At the HSE06 level, rutile GeO2 shows a theoretical E_g of 3.8 eV. In the lab, it shows a band gap of 4.6 eV (rutile, single crystal, spectroscopic ellipsometry).

According to r2SCAN, Ta2WFe in Fm-3m (remark: the magnetic order is undecided) has a largest local moment of 1.66 Bohr magnetons, a spontaneous magnetization of 0.00 T, an abs(P(E_F)) of 0.00 % and an energy of the lowest non-ferromagnetic order relative to the ferromagnetic state of -3 meV per magnetic atom.

According to r2SCAN, the (10-12) surface plane of K6Ta3Nb3O12(BO3)4 in P-62m has a surface energy of 1.2 J/m².

At the AMSET without the carriers' screening of phonons (r2SCAN's bands fitted to HSE06's, with spin-orbit coupling) level, Ag2AuTaTe4 in P-42m (temperature: 600, bands: hse06, carriers: holes, doping: 19) shows a μ_p at 600 K from AMSET of 109 cm2/V·s, an AMSET-calculated p-type mobility at 600 K along the axis with the second-highest mobility of 90 cm2/V·s, a polar optical phonon (POP) fraction of intrinsic hole scattering at 600 K of 94 %, a Fröhlich scattering rate for holes in the pristine material at 600 K of 29.7 per ps, an AMSET carrier mobility at a p-type doping level of 10¹⁹ cm⁻³ and T = 600 K of 71 cm2/V·s and an AMSET electrical conductivity at 600 K for a hole concentration of 10¹⁹ cm⁻³ of 114 S/cm.

According to HSE06, Bi4O4I3Cl in Amm2 has a theoretical lowest direct bandgap of 2.35 eV. When Bi4O4I3Cl (alloy, P4/nmm) is measured, the band gap is 1.81 eV (optical absorption edge).

At the PBEsol level, Cu3Ge15O26 in Pm shows a theoretical E_g of 0.0 eV.

At the r2SCAN+rVV10, harmonic level, Ba2CaBi2 in Pnma shows a min ω_opt(Γ) (r2SCAN, < 0 if imaginary) of 19 1/cm, a max. phonon frequency at q = 0 (r2SCAN, without NAC) of 197 1/cm, a r2SCAN minimum phonon frequency ω_min over cell-doubling modes (< 0 if imaginary) of 4 1/cm, a r2SCAN most negative phonon frequency (0 if no imaginary modes) of 0 1/cm, a r²SCAN maximum phonon frequency ω_max of 203 1/cm and a r²SCAN mean phonon frequency of 86 1/cm.

At the a learned potential, quasi-harmonic to first order, on a structure that the potential relaxed and DFT didn't level, Ti3Co2Zn in Fd-3m shows an α_c (300 K, MLIP) of 10.3 ×10⁻⁶ K⁻¹.

At the r2SCAN level, Li3AuZnAlAs3 in C222_1 shows a magnetization M of 0.0 μB per atom.

According to r2SCAN, the (110) surface plane of LiAu2Sn in Fm-3m has a surface energy of 0.6 J/m².

At the r2SCAN+U level, LiNiAsO4 in Pnma shows a shear modulus of 61 GPa and a Young's modulus E of 152 GPa.

At the r2SCAN+rVV10 level, In3BrCl3 in Pm-3m shows a plasma frequency for light polarized along a of 3.33 eV, an unscreened plasma frequency along b of 3.33 eV, a c-axis plasma energy ħω_p of 3.33 eV and a largest principal value of the plasma frequency tensor of 3.33 eV.